Compound	Space group	System	measured	Method	Result
NaInBiH	P6_3mc	-	-	r2SCAN-L	computed lowest direct band-gap energy E_dir 0.316 eV
SnMoS4	-	ultrathin sheet, in-plane εxx = εyy = +3.2%	-	HSE06	computed lowest direct band-gap energy E_dir 0.473 eV
SnSe	P2_1/m	-	SnSe (orthorhombic layered Pmcn, Pnma): smallest direct gap = 1.05 eV (300 K, polarised white-light reflection/transmission); SnSe (orthorhombic, Pnma): hole mass = 0.15 m_e (density-of-states)	HSE06	computed lowest direct band-gap energy E_dir 1.058 eV; direction-averaged hole mass mh (harmonic mean) 0.148 m₀
CS2	Pbcn	-	-	HSE06+D3	computed lowest direct band-gap energy E_dir 4.107 eV; direction-averaged hole mass mh (harmonic mean) 1.371 m₀
In2Ga3P4Sb	Cm	+1.2% uniaxial strain along [010]	-	HSE06	computed lowest direct band-gap energy E_dir 1.484 eV
Hf2SSe3	P3m1	-	Hf2SSe3 (alloy, P-3m1): band gap = 1.35 eV (300 K, optical absorption edge)	r2SCAN+D3(BJ)	computed lowest direct band-gap energy E_dir 1.609 eV
thortveitite-type Mg2As2O7	-	-	-	GGA-PBEsol	computed lowest direct band-gap energy E_dir 3.188 eV
RbPbCl3	R-3	-	-	DD-r2SCANH	computed lowest direct band-gap energy E_dir 6.264 eV
hexagonal La2O3	-	-	La2O3 (C-form, Ia-3): optical gap = 5.6 eV (film, onset of strong absorption, UV absorption edge)	r2SCANh	computed lowest direct band-gap energy E_dir 5.220 eV
MgZn4Se4Te	Imm2	-1.2% biaxial strain in the (001) plane	-	BLYP	computed lowest direct band-gap energy E_dir 1.303 eV
SrPb5Te6	C2/m	biaxial ε∥ = +1.5%, (001) plane	-	revPBE0	computed lowest direct band-gap energy E_dir 2.216 eV
Sr2NiPtO6	P-3m1	at the lattice parameters of Ba2NiPtO6	-	HSE06	computed lowest direct band-gap energy E_dir 2.552 eV; direction-averaged hole mass mh (harmonic mean) 1.943 m₀
C22H10Cl4N2	P-1	3 GPa	-	sX-LDA	computed lowest direct band-gap energy E_dir 1.633 eV
alpha-As2Te3	C2/m	-	band gap = 1.0 eV (monoclinic, 0 K)	HSEsol	computed lowest direct band-gap energy E_dir 0.831 eV
NiAs-type MgTe	-	-1% axial strain in the [11-20] direction	unstrained MgTe (zincblende, F-43m): band gap = 3.4 eV (direct, low temperature)	HSE06	computed lowest direct band-gap energy E_dir 2.825 eV; direction-averaged hole mass mh (harmonic mean) 0.315 m₀; energy relative to the unstrained structure 0.504 meV per atom; tension-positive uniaxial stress -0.647 GPa
ordered Cd0.25Hg0.5Zn0.25Te	I-4	-	-	sX-LDA	computed lowest direct band-gap energy E_dir 0.736 eV
Ca3MgC6	Pm	-	-	HSE06	computed lowest direct band-gap energy E_dir 2.582 eV
InS	Pnnm	-1.5% axial strain in the [100] direction	unstrained InS (orthorhombic, Pnnm): smallest direct gap = 2.58 eV (single crystal, 10 K, optical absorption)	DD-RSH-CAM	computed lowest direct band-gap energy E_dir 2.713 eV
Ba2Ca2AsBiS	I4mm	-	-	rSCAN	computed lowest direct band-gap energy E_dir 0.732 eV
Ca4Mg2As2BiSb	Cm	-0.5% axial strain in the [001] direction	-	vdW-DF3-opt1	computed lowest direct band-gap energy E_dir 1.042 eV
rhombohedral LaGaO3	R-3c	shear strain of +3.6% between the [0001] and [1-100] directions	unstrained LaGaO3 (Pnma): band gap = 4.4 eV	r2SCANh	computed lowest direct band-gap energy E_dir 5.435 eV
C3H5N9	P-1	at 3 GPa	-	HSE06+D3	computed lowest direct band-gap energy E_dir 4.470 eV
KTlZn2As2	P-3m1	-	-	HSE06	computed lowest direct band-gap energy E_dir 1.311 eV
Cd2AuGaSe4	I-42m	-	-	HSE06	computed lowest direct band-gap energy E_dir 0.791 eV